Computed values

BN [P-6m2], +4.5% biaxial strain in (0001), no Poisson relaxation; HSE06@PBE; calculated bandgap energy: 5.38 eV [measured: unstrained BN (P-6m2): optical gap 6.04 eV (deep-UV cryogenic micro-photoluminescence of the exciton)]
CaTeO4 [Cmcm]; LDA; calculated bandgap energy: 2.22 eV